First-principles data

According to PBEsol, PtPdGeSi [P21/m] has a volume per atom of 15.3 Å^3/atom.

At the PET-OMat-S (machine-learned potential) level, hexagonal O₃W [P6/mmm, no. 191] shows a volume per atom of 15.7 Å^3/atom. Measurements on it find a volume of 14.99 Å³/atom (diffraction).

According to PBE, AgCo₂Cu₄ [C2/m, no. 12] has a volume per atom of 12.6 Å^3/atom.

According to r2SCAN, MnP-type NiSi [Pnma] has a volume per atom of 11.9 Å^3/atom. In the lab, it shows a volume of 12.15 Å³/atom (diffraction).